With r2SCAN+rVV10, we obtain for BiSnPS6 (R3) (+1.5% biaxial strain in the (0001) plane) a calculated E_gap of 0.74 eV.

Calculations on Ga8P4As3Sb (P3m1) with DFT (r2SCAN) yield an a of 3.959 angstrom, a unit-cell parameter c of 26.15 angstrom, a volumetric mass density of 4.811 g cm⁻³ and a mean nearest-neighbor separation of 2.403 angstrom.

With revPBE0, we obtain for Al6Se5S (P3m1) (at 1.5 GPa) a calculated E_gap of 2.51 eV.

Calculations on Y3Ru2Zn4 (C2/m) (+1% biaxial strain in the (001) plane) with DFT (r2SCAN) yield a N(E) within ~0.2 eV of EF of 0.592 states/eV per atom, a total energy per atom referenced to zero strain of 1.421 meV atom⁻¹ and an avg. in-plane stress (+ = tension) of 1.110 GPa.

Calculations on Se2S (P2_1) (-1.2% biaxial strain in the (001) plane) with r2SCAN+D3(BJ) (remark: doubtful: it relaxed to a cell whose proportions differ from the given one's by over 8%) yield a cell volume per atom of 26.3 Å3/atom.

With DFT (r2SCAN), we obtain for Ga5N2P2As (Imm2) a distance from P to its farthest first-shell neighbor of 2.314 angstrom.

With hybrid DFT (HSE06), we obtain for Au2CuP (P4/mmm) (remark: doubtful) a mean magnitude of the group velocity on the Fermi surface of 8.713 10⁵ m/s.

With DFT (r2SCAN), we obtain for β-FeB a N(E) within ~0.4 eV of EF of 0.537 states/eV per atom, a degree of spin polarisation around EF of -43.82 % and a maximum site-projected spin moment of 2.170 μ_B. In the lab, it shows an ordered moment of 1.1 μB (for Fe, 4 K, magnetisation).

Calculations on IrNiZn6 (Pmm2) with r2SCAN+rVV10 yield a cell volume per atom of 13.0 Å3/atom.

With DFT-PBEsol, we obtain for Cd6LaSc (P4/mmm) (-1.6% biaxial strain in the (001) plane) a cell volume per atom of 21.9 Å3/atom.

Calculations on W2Co2NiRh (C2) (+1.6% biaxial strain in the (001) plane, other dimensions held) with SG4 yield a N(E) within ~0.2 eV of EF of 1.093 states/eV per atom.

Calculations on MoRh (P4/mmm) (-0.8% biaxial strain in the (001) plane) with hybrid DFT (HSE06) yield a N(E) within ~0.2 eV of EF of 0.407 states/eV per atom and a mean magnitude of the group velocity on the Fermi surface of 8.965 10⁵ m/s.

Calculations on luzonite (Cu3AsS4) (-1.2% biaxial strain in the (100) plane) with DFT (r2SCAN) yield a total energy per atom referenced to zero strain of 1.732 meV atom⁻¹ and an avg. in-plane stress (+ = tension) of -1.211 GPa.

With optB88-vdW, we obtain for C18H12AuS12 (P-1) (remark: doubtful: it includes the strain energy of another functional's geometry) an E_f of 0.03 eV per atom.

With DFT (LDA), we obtain for Mg2ScN (R-3m) a lowest q = 0 optical phonon frequency ν_opt (minus sign if imaginary) of 64.34 cm-1.

Calculations on Zr2Ta3NbN2 (P4mm) (+0.8% biaxial strain in the (001) plane) with DFT-PBEsol yield a cell volume per atom of 15.2 Å3/atom.

With TM, we obtain for Co6Al5Si (Cmmm) a N(E) within ~0.4 eV of EF of 0.430 states/eV per atom, a degree of spin polarisation around EF of 48.93 % and a maximum site-projected spin moment of 0.341 μ_B.

Calculations on K2SnI6 (Fm-3m) with DFT (r2SCAN) yield a me* of 0.22 m_0.

Calculations on BaAgPO4 (I-4) with hybrid DFT (HSE06) yield a cell volume per atom of 19.2 Å3/atom.

Calculations on Ga4Al3Sb2As5 (Imm2) with PET-OMAD-S (machine-learned potential) yield an arithmetic mean of the Voigt and Reuss shear moduli of 33.91 GPa, an E_VRH of 85.32 GPa, a Poisson's ratio from the Hill-averaged bulk and shear moduli of 0.258, a Vickers hardness (empirical model) of 5.121 GPa, a longitudinal wave speed cL in a polycrystal of 4.676 km s⁻¹ and a transverse wave speed cT in a polycrystalline solid of 2.671 km s⁻¹.

Calculations on ZnS (P6_3/mmc) with DFT (r2SCAN) yield a cell volume per atom of 23.5 Å3/atom. When ZnS (4-layer polytype, P63mc) is measured, the volume is 19.81 Å³/atom (diffraction).

With DFT (LDA), we obtain for L12 Ni3In (+3.6% shear strain between [110] and [001]) a N(E) within ~0.2 eV of EF of 1.081 states/eV per atom, a mean magnitude of the group velocity on the Fermi surface of 2.276 10⁵ m/s, a degree of spin polarisation around EF of -40.77 %, a maximum site-projected spin moment of 0.206 μ_B, a total energy per atom referenced to zero strain of 5.489 meV atom⁻¹ and a shear stress component of 3.998 GPa.

With r2SCAN+D3(BJ), we obtain for AtBr2Cl (Cmc2_1) an a of 6.798 angstrom, a unit cell dimension b of 10.07 angstrom, a unit-cell parameter c of 7.998 angstrom, a volumetric mass density of 4.916 g cm⁻³ and a mean nearest-neighbor separation of 2.627 angstrom.

With PBEsol+D3(BJ), we obtain for Ag6HgGa (P4/mmm) an E_f of -0.03 eV per atom.

Calculations on SrCuCrS3 (P2_1/m) (spins up-down-up-down) with WC yield a net magnetic moment μ of 0.00 Bohr magnetons per atom.

With PET-OMat-S (machine-learned potential), we obtain for Ti2Fe3Al (P4/mmm) (+3% uniaxial strain along [001]) a total energy per atom referenced to zero strain of 9.568 meV atom⁻¹ and a uniaxial stress (+ tensile, − compressive) of 7.948 GPa.

Calculations on Ba2TiNbO6 (P4/mmm) with MACE-MPA-0 (machine-learned potential) yield an E_f of -3.08 eV per atom.

With DFT (r2SCAN), we obtain for CoAg2AuIn2 (P3m1) a cell volume per atom of 17.9 Å3/atom.

With DFT-PBEsol, we obtain for AlGaS3 (Pmm2) (on the lattice of AlGaSe3) a hole effective mass (harmonic mean over directions) of 1.236 m_0.

Calculations on NaCuIn2Se4 (C2) with DFT-PBEsol yield a calculated E_gap of 0.23 eV.

With DFT (r2SCAN), we obtain for Zr4AsSe5 (C2/m) (+1.2% biaxial strain in the (001) plane) a distance from Zr to its farthest first-shell neighbor of 2.795 angstrom and a perpendicular strain ε⊥ along the (001) normal of -0.797 %.

Calculations on VIn3O6 (R3) (spins ferromagnetic) with DFT (LDA) yield a degree of spin polarisation around EF of 91.97 % and a maximum site-projected spin moment of 1.613 μ_B.